PtAu3Al8 in Pm-3m, #221; r²SCAN; atomic volume 17.9 Å3/atom
K2Mg3AgSb3 in P-6, #174; r²SCAN; atomic volume 28.1 Å3/atom
Ag2GaBSe4 in Pc; r2SCAN+rVV10; atomic volume 21.7 Å3/atom
LuNiCd5 in Cmcm, #63; r²SCAN; atomic volume 20.0 Å3/atom
RaPb2F6 in Immm, #71; HSE06; atomic volume 18.9 Å3/atom
ordered GeTe0.5Se0.5 in R-3m, #166; r2SCAN+rVV10; atomic volume 26.2 Å3/atom
Hg2Pb in P6222, #180; r²SCAN; atomic volume 27.0 Å3/atom
Tl3PO3S in R-3, #148; r2SCAN+rVV10; atomic volume 20.6 Å3/atom
RuC in F-43m; r²SCAN; atomic volume 11.6 Å3/atom
weberite-type Y3TaO7 in C2221, #20; r²SCAN; atomic volume 13.3 Å3/atom [measured: volume = 13.17 Å³/atom (diffraction)]
filled skutterudite BaFe4As12; r²SCAN; atomic volume 17.3 Å3/atom
TiTa4C5 in I4/m, #87; r²SCAN; atomic volume 10.9 Å3/atom
SnO in Cmce, #64; r2SCAN+rVV10; atomic volume 17.7 Å3/atom [measured: SnO (P4/nmm): volume = 18.13 Å³/atom (296 K, diffraction)]
BaNi2Ge2 in I4/mmm; r2SCAN+rVV10; atomic volume 19.9 Å3/atom
Ga2Sb(PO4)3 in C2, #5; r²SCAN; atomic volume 15.2 Å3/atom
ZrOTe in P4/nmm, #129; r²SCAN; atomic volume 20.7 Å3/atom
Cu7Sn in Fm-3m, #225; r²SCAN; atomic volume 12.8 Å3/atom
Ba2Cu2Ga in R-3m, #166; r²SCAN; atomic volume 31.1 Å3/atom
Na2Ag2Sn in P-3m1, #164; r²SCAN; atomic volume 24.7 Å3/atom
AgBi2 in I4/mcm; r²SCAN; atomic volume 26.6 Å3/atom
AgPF6 in R-3, #148; r2SCAN+rVV10; atomic volume 12.2 Å3/atom
Sc2TcAl in Fm-3m, #225; r²SCAN; atomic volume 18.0 Å3/atom
BaNi2Al9 in P6/mmm, #191; r²SCAN; atomic volume 17.8 Å3/atom
ReBeB4 in P-6m2, #187; r²SCAN; atomic volume 8.0 Å3/atom
Hg2NbCl7 in Cm, #8; r2SCAN+rVV10; atomic volume 26.7 Å3/atom
PdPt7 in Fm-3m, #225; r²SCAN; atomic volume 15.2 Å3/atom
Mo2P3 in P63/mmc, #194; r²SCAN; atomic volume 15.6 Å3/atom
LiCdGa in P-6m2, #187; r²SCAN; atomic volume 18.6 Å3/atom
Li4Ge2I7Br in Pm, #6; r²SCAN; atomic volume 31.3 Å3/atom
Li2NiSn2 in I41/amd, #141; r²SCAN; atomic volume 18.0 Å3/atom
NaTaH4 in R-3m, #166; r²SCAN; atomic volume 8.9 Å3/atom
Rh2B3 in P63/mmc, #194; r²SCAN; atomic volume 9.7 Å3/atom